When InGa2P3 (space group #156) (-1% uniaxial strain along [0001]) is calculated with GFN1-xTB (tight binding), the volume per atom is 23.3 Å^3/atom.

We ran PET-OMat-S (machine-learned potential) on ordered Zr0.5Hf0.5N (space group #59) (-0.75% uniaxial strain along [010]) and found that its volume per atom is 11.9 Å^3/atom.

We ran PET-MAD-S 1.6+D3(BJ) (machine-learned potential) on Mo4S7Se (space group Cm) (+1% uniaxial strain along [010]) and found that its volume per atom is 18.3 Å^3/atom.

When La3Ti2RuO9 (space group #123) (at 16 GPa) is calculated with GGA-PBE, the volume per atom is 11.7 Å^3/atom.

Measurements on NaH (Fm-3m) find a volume of 14.53 Å³/atom (diffraction). We ran GGA-PBE on sodium hydride (space group #225) and found that its volume per atom is 14.1 Å^3/atom.

Experiment gives AgReO4 (I41/a) a volume of 14.18 Å³/atom (297 K, diffraction). We ran SevenNet-l3i5 (machine-learned potential) on scheelite-type silver perrhenate and found that its volume per atom is 15.1 Å^3/atom.

In experiments on unstrained Sb2Se3 (Pnma), the volume is 26.92 Å³/atom (diffraction). When Sb2Se3 (space group Pnma) (-1% uniaxial strain along [001]) is calculated with PBE+D3(BJ), the volume per atom is 26.2 Å^3/atom.

In experiments on MoSi2 (I4/mmm), the volume is 13.42 Å³/atom (diffraction). When MoSi2 (space group Fm-3m) is calculated with PET-OMAD-S (machine-learned potential), the volume per atom is 16.2 Å^3/atom.

Experimentally, unstrained TiCu (P4/nmm) has a volume of 14.22 Å³/atom (diffraction). We ran SevenNet-l3i5 (machine-learned potential) on γ-TiCu (-0.8% uniaxial strain along [100]) and found that its volume per atom is 14.4 Å^3/atom.

We ran GFN1-xTB (tight binding) on Al4P2AsSb (space group #8) (+3% uniaxial strain along [010]) and found that its volume per atom is 22.4 Å^3/atom.

When Y4Co3Ga16 (space group P4/mmm) is calculated with GGA-PBE, the volume per atom is 17.6 Å^3/atom.

As measured, GeO2 (P42/mnm) has a volume of 9.20 Å³/atom (diffraction). When fluorite-type germanium dioxide is calculated with rigid-ion Morse (force field), the volume per atom is 8.9 Å^3/atom.